As measured, C14H12Br4 (P-1) has a volume of 12.28 Å³/atom (100 K, diffraction). With HSE06+D3, we obtain for triclinic C14H12Br4 (P-1) a volume per atom of 13 A^3/atom.
Calculations on tetragonal InPbTe2 (P4/mmm) with r²SCAN yield a volume per atom of 33 A^3/atom.
With r²SCAN, we obtain for orthorhombic Nb2V2PdIn (Cmm2) a volume per atom of 16 A^3/atom.
With r²SCAN, we obtain for tetragonal PbS2 (P4/nmm) a volume per atom of 23 A^3/atom.